At the an estimate of Ce³⁺'s light (r²SCAN+U ΔSCF and a learned potential's force constants, scaled to measurement) level, Sr2Ca(BO3)2 (C2/m) shows a predicted energy of the 5d–4f luminescence of Ce³⁺ of 2.22 eV.
At the an estimate of Ce³⁺'s light (r²SCAN+U ΔSCF and a learned potential's force constants, scaled to measurement) level, SrLa2Sc2Al2SiO12 (I41/acd, no. 142) shows a predicted energy of the 5d–4f luminescence of Ce³⁺ of 2.26 eV.
According to an estimate of Ce³⁺'s light (r²SCAN+U ΔSCF and a learned potential's force constants, scaled to measurement), BaMg3GeN4 (I4/m, no. 87) has a predicted energy of the 5d–4f luminescence of Ce³⁺ of 2.02 eV.
According to an estimate of Ce³⁺'s light (r²SCAN+U ΔSCF and a learned potential's force constants, scaled to measurement), wollastonite (CaSiO3) (P-1, no. 2) has a predicted energy of the 5d–4f luminescence of Ce³⁺ of 3.45 eV.
According to an estimate of Ce³⁺'s light (r²SCAN+U ΔSCF and a learned potential's force constants, scaled to measurement), LiSrGaN2 (C2/m, no. 12) has a predicted energy of the 5d–4f luminescence of Ce³⁺ of 2.10 eV.
According to an estimate of Ce³⁺'s light (PBEsol ΔSCF and a learned potential's force constants, scaled to measurement), Ca2SiSe4 (Pnma, no. 62) has a predicted energy of the 5d–4f luminescence of Ce³⁺ of 2.37 eV.
At the an estimate of Ce³⁺'s light (PBEsol ΔSCF and a learned potential's force constants, scaled to measurement) level, Li4BaSrCaSi2N6 (P1, no. 1) shows a predicted energy of the 5d–4f luminescence of Ce³⁺ of 1.31 eV.
At the an estimate of Ce³⁺'s light (r²SCAN+U ΔSCF and a learned potential's force constants, scaled to measurement) level, LaYO3 (Ibca, no. 73) shows a predicted energy of the 5d–4f luminescence of Ce³⁺ of 1.82 eV.
According to an estimate of Ce³⁺'s light (PBEsol ΔSCF and a learned potential's force constants, scaled to measurement), Na3LaH2O2 (Pmma) has a predicted energy of the 5d–4f luminescence of Ce³⁺ of 1.97 eV.
According to an estimate of Ce³⁺'s light (r²SCAN+U ΔSCF and a learned potential's force constants, scaled to measurement), X1-La2SiO5 has a predicted energy of the 5d–4f luminescence of Ce³⁺ of 3.28 eV.
At the an estimate of Ce³⁺'s light (r²SCAN+U ΔSCF and a learned potential's force constants, scaled to measurement) level, N-melilite (Y2Si3O3N4) shows a predicted energy of the 5d–4f luminescence of Ce³⁺ of 2.60 eV.
According to an estimate of Ce³⁺'s light (r²SCAN+U ΔSCF and a learned potential's force constants, scaled to measurement), Li2LaAlO4 (I-42m) has a predicted energy of the 5d–4f luminescence of Ce³⁺ of 3.18 eV.
According to an estimate of Ce³⁺'s light (r²SCAN+U ΔSCF and a learned potential's force constants, scaled to measurement), CaZn(SO4)2 (P-4n2, no. 118) has a predicted energy of the 5d–4f luminescence of Ce³⁺ of 3.85 eV.
According to an estimate of Ce³⁺'s light (r²SCAN+U ΔSCF and a learned potential's force constants, scaled to measurement), Gd3Si6N11 (P4bm, no. 100) has a predicted energy of the 5d–4f luminescence of Ce³⁺ of 2.12 eV.
At the an estimate of Ce³⁺'s light (r²SCAN+U ΔSCF and a learned potential's force constants, scaled to measurement) level, Ba2CaGa2N4 (Pnna) shows a predicted energy of the 5d–4f luminescence of Ce³⁺ of 2.09 eV.
According to an estimate of Ce³⁺'s light (r²SCAN+U ΔSCF and a learned potential's force constants, scaled to measurement), Lu2OF4 (P42/m, no. 84) (remark: in a strongly distorted host) has a predicted energy of the 5d–4f luminescence of Ce³⁺ of 3.66 eV.